Benchmark for full-Heusler Fe2CrGa

### Volume
| source | value | notes |
|---|---|---|
| PBEsol | 11.04 Å³/atom | calculated |
| experiment | 12.35 Å³/atom | diffraction |

### Net moment
| source | value | notes |
|---|---|---|
| PBEsol | 0.25 μB/atom | calculated |
| experiment | 0.65 μB | saturation moment per atom, L2_1 |